Simulation summary

1. Co<sub>5</sub>Ni (space group Cmmm), ε = +1.6% along [100], all other strain components zero: DFT-PBEsol density of states within about 0.2 eV of the Fermi level 1.119 states/eV per atom, spin polarisation near the Fermi level -73.39 %, largest spin moment on one atom 1.698 μB, energy relative to the unstrained cell 2.730 meV/atom, uniaxial stress, positive in tension 4.980 GPa
2. SrAg<sub>4</sub> (space group I4/mmm), +1.6% biaxial strain parallel to (100): DFT-HSE06 density of states within about 0.2 eV of the Fermi level 0.320 states/eV per atom
3. In2Zr2Se3S3 (space group Pm), +3% biaxial strain in the (001) plane, other dimensions held: DFT-HSE06 density of states within about 0.2 eV of the Fermi level 0.585 states/eV per atom, energy relative to the unstrained cell 9.678 meV/atom, mean in-plane stress, positive in tension 0.578 GPa
4. ScNbCN (space group P-6m2): rVV10 density of states within about 0.2 eV of the Fermi level 0.373 states/eV per atom
5. Cd<sub>3</sub>Lu<sub>4</sub>Ga (space group P4/mmm): DFT-r2SCAN density of states within about 0.2 eV of the Fermi level 0.582 states/eV per atom
6. NbSn<sub>2</sub>Se<sub>6</sub> (space group C2/m): r2SCAN+D3(BJ) density of states within about 0.2 eV of the Fermi level 0.204 states/eV per atom
7. TaWMo<sub>3</sub> (space group Cm), (001) biaxial strain, ε<sub>∥</sub> = -3.6%, ε<sub>⊥</sub> = 0: DFT-PBEsol density of states within about 0.2 eV of the Fermi level 0.449 states/eV per atom, energy relative to the unstrained cell 88.57 meV/atom, mean in-plane stress, positive in tension -26.81 GPa
8. Cr<sub>8</sub>Al (space group I4/mmm), uniaxial [001] strain of +0.5%: BEEF-vdW density of states within about 0.2 eV of the Fermi level 0.749 states/eV per atom
9. TiWPt<sub>2</sub>Al<sub>4</sub> (space group Pmm2), -2% biaxial strain parallel to (001): DFT-r2SCAN density of states within about 0.2 eV of the Fermi level 0.459 states/eV per atom, energy relative to the unstrained cell 12.04 meV/atom, mean in-plane stress, positive in tension -6.586 GPa
10. Ba2Au2Zn (space group C2/m): r2SCAN+SOC density of states within about 0.2 eV of the Fermi level 0.645 states/eV per atom
11. AgAu<sub>3</sub>Pb (space group C2/c): BEEF-vdW (remark: doubtful: it relaxed to a cell whose proportions differ from the given one's by over 8%) density of states within about 0.2 eV of the Fermi level 0.279 states/eV per atom
12. B2 UBi: DFT-HSE06 density of states within about 0.2 eV of the Fermi level 0.681 states/eV per atom, spin polarisation near the Fermi level 52.04 %, largest spin moment on one atom 2.825 μB; vs lab value: UBi (Fm-3m): ordered moment 3 μB (for U)
13. Y<sub>4</sub>LaSb<sub>5</sub> (space group I4/m): mBEEF density of states within about 0.2 eV of the Fermi level 0.108 states/eV per atom
14. Nb<sub>5</sub>Se<sub>4</sub> (space group I4/m), +1% biaxial strain parallel to (110): DFT-PBEsol density of states within about 0.2 eV of the Fermi level 0.554 states/eV per atom, energy relative to the unstrained cell 2.619 meV/atom, mean in-plane stress, positive in tension 2.185 GPa
15. Ti<sub>2</sub>Ag<sub>3</sub> (space group I4/mmm): DFT (LDA) density of states within about 0.2 eV of the Fermi level 1.117 states/eV per atom, spin polarisation near the Fermi level -0.25 %, largest spin moment on one atom 0.564 μB
16. Hf<sub>3</sub>Nb<sub>3</sub>Pt<sub>2</sub> (space group Pmm2), ε = -4.5% along [010], all other strain components zero: r2SCAN+SOC density of states within about 0.2 eV of the Fermi level 0.559 states/eV per atom, energy relative to the unstrained cell 43.92 meV/atom, uniaxial stress, positive in tension -18.09 GPa
17. Pd3Cu3Sn2 (space group Pmmm), on the lattice of Ni3Cu3Sn2: DFT-PBEsol density of states within about 0.2 eV of the Fermi level 0.367 states/eV per atom, shear modulus (Hill average) 71.67 GPa, Young's modulus (Hill average) 198.7 GPa, Poisson's ratio (Hill average) 0.386, longitudinal speed of sound in a polycrystal 5.691 km/s, transverse speed of sound in a polycrystal 2.453 km/s
18. Au<sub>3</sub>Mg<sub>4</sub> (space group I4/mmm): DFT-PBEsol density of states within about 0.2 eV of the Fermi level 0.312 states/eV per atom
19. Sr2IrRhZn4 (space group Amm2), on the lattice of Ca2IrRhZn4: vdW-DF-cx density of states within about 0.2 eV of the Fermi level 0.486 states/eV per atom
20. IrPtAg<sub>2</sub>Al<sub>4</sub> (space group P4mm): PBEsol+SOC density of states within about 0.2 eV of the Fermi level 0.302 states/eV per atom
21. fluorite-type FeSi<sub>2</sub>, +1% biaxial strain parallel to (111): DFT (LDA) density of states within about 0.2 eV of the Fermi level 0.859 states/eV per atom, mean Fermi velocity 4.065 10⁵ m/s
22. WRuCo4 (space group F-43m): DFT (LDA) density of states within about 0.2 eV of the Fermi level 1.689 states/eV per atom, spin polarisation near the Fermi level -36.68 %, largest spin moment on one atom 0.437 μB
23. CdMoN<sub>2</sub> (space group P6<sub>3</sub>mc): DFT-PBEsol density of states within about 0.2 eV of the Fermi level 0.155 states/eV per atom
24. Fe<sub>2</sub>Pt<sub>5</sub>Ni<sub>3</sub> (space group C2/m): DFT-r2SCAN density of states within about 0.2 eV of the Fermi level 0.728 states/eV per atom, spin polarisation near the Fermi level -54.04 %, largest spin moment on one atom 3.243 μB
25. FeCo (space group Pnma): HISS density of states within about 0.2 eV of the Fermi level 0.250 states/eV per atom, spin polarisation near the Fermi level -10.12 %, largest spin moment on one atom 3.258 μB; vs lab value: FeCo (Pm-3m): ordered moment 2.8 μB (for Fe, ordered alloy, approximate, neutron diffraction and magnetization)
26. Hf2Ni4ZnGa (space group P-3m1), +1.6% uniaxial strain along [1-100]: DFT-r2SCAN density of states within about 0.2 eV of the Fermi level 0.611 states/eV per atom, energy relative to the unstrained cell 1.772 meV/atom, uniaxial stress, positive in tension 2.593 GPa
27. Ba<sub>2</sub>InP<sub>2</sub> (space group Cmc2<sub>1</sub>): DFT-r2SCAN (remark: doubtful) density of states within about 0.2 eV of the Fermi level 0.277 states/eV per atom
28. PbSn<sub>2</sub>Zn<sub>2</sub>Te<sub>5</sub> (space group I4mm): DFT-PBEsol density of states within about 0.2 eV of the Fermi level 0.242 states/eV per atom
29. TaTi2W3Al2 (space group C2): DFT-PBEsol density of states within about 0.2 eV of the Fermi level 1.112 states/eV per atom
30. Pt2Si3 (space group P-3m1): DFT (LDA) density of states within about 0.2 eV of the Fermi level 0.432 states/eV per atom
31. Mg<sub>2</sub>Au<sub>5</sub>P<sub>2</sub> (space group P4/mmm), in the Mg<sub>2</sub>Pd<sub>5</sub>P<sub>2</sub> lattice: DFT-r2SCAN density of states within about 0.2 eV of the Fermi level 0.199 states/eV per atom
32. Y<sub>2</sub>ZnIn (space group Imm2): DFT-HSE06 density of states within about 0.2 eV of the Fermi level 0.543 states/eV per atom, mean Fermi velocity 3.655 10⁵ m/s